Crystal & Space group & Method & Cell volume per atom [Å³ per atom] & experimental value \\
\hline
red bronze KMo$_3$O$_9$ & - & optB88-vdW & 13.6 & volume = 13.59 Å³/atom (diffraction) \\
orthorhombic YF$_3$ & Pnma & LAK & 12.2 & volume = 11.95 Å³/atom (diffraction) \\
monoclinic Na$_2$Zn$_3$(SeO$_3$)$_4$ & C2/c & rev-vdW-DF2 & 14.3 & volume = 14.16 Å³/atom (293 K, diffraction) \\
rhombohedral As & - & GGA-PBEsol & 20.9 & volume = 21.33 Å³/atom (78 K, diffraction) \\
orthorhombic calcium niobium oxide (CaNb$_2$O$_6$) & Pbcn & HSE & 12.6 & volume = 12.41 Å³/atom (diffraction) \\
almandine (Fe$_3$Al$_2$Si$_3$O$_{12}$) & - & HSEsol & 9.3 & volume = 9.57 Å³/atom (293 K, diffraction) \\
orthorhombic Ba$_3$Gd$_2$P$_4$S$_{16}$ & Pbcn & rVV10 & 25.4 & volume = 24.87 Å³/atom (293 K, diffraction) \\
monoclinic indium bromide (InBr$_3$) & C2/m & revPBE+D3 & 30.9 & volume = 30.33 Å³/atom (diffraction) \\